{"compound": "orthorhombic Al2YLaO6", "space_group": "No. 44", "method": "HSE", "formation energy [eV/atom]": -3.4}
{"compound": "rhombohedral CuCs5As2", "space_group": "No. 166", "method": "DD-r2SCANH with spin-orbit coupling", "calculated bandgap [eV]": 1.8}
{"compound": "monoclinic Cu4La2Ca2O9", "space_group": "No. 12", "method": "r2SCAN+rVV10", "atomic volume [A^3/atom]": 13}
{"compound": "tetragonal AlInBeTe4", "space_group": "No. 82", "method": "HSEsol", "formation energy [eV/atom]": -0.5}
{"compound": "Rb2Sn2O3", "space_group": "R-3m", "measured": "volume 23.07 Å³/atom (diffraction)", "method": "r2SCAN+rVV10", "atomic volume [A^3/atom]": 23}
{"compound": "tetragonal CrHfC", "space_group": "No. 129", "method": "r²SCAN", "ρ_calc [g/cm³]": 10.29, "cohesive energy [eV/atom]": 6.45, "Fermi-level density of states [per eV per atom]": 0.08}
{"compound": "orthorhombic Sn2Hf2Se5S", "space_group": "No. 31", "method": "HSE06+D3", "calculated bandgap [eV]": 1.2}
{"compound": "orthorhombic W2NaO6", "space_group": "No. 63", "method": "r2SCAN+U", "formation energy [eV/atom]": -2.1}
{"compound": "orthorhombic FeCsSe2", "space_group": "No. 46", "method": "r²SCAN", "ρ_calc [g/cm³]": 4.46, "signed distance to the hull of all other phases (positive above) [meV per atom]": 100, "cohesive energy [eV/atom]": 3.49}
{"compound": "triclinic Hg5O4I2", "space_group": "No. 2", "method": "r2SCAN+D4", "ρ_calc [g/cm³]": 7.96, "signed distance to the hull of all other phases (positive above) [meV per atom]": 72}
{"compound": "cubic IrLiRb2F6", "space_group": "No. 225", "system": "gap: HSE06, wavelength: 589, thickness: 500", "method": "r²SCAN", "calculated Kane parameter E_p for the transition across the lowest direct bandgap [eV]": 0.00}
{"compound": "cubic MoTi3", "space_group": "No. 225", "method": "GGA-PBE", "maximum local magnetic moment [Bohr magnetons]": 0.84, "magnetization [T]": 0.36, "magnitude of the spin polarisation P at the Fermi energy [%]": 11, "E(lowest non-FM order) − E(FM) [meV per magnetic atom]": 8}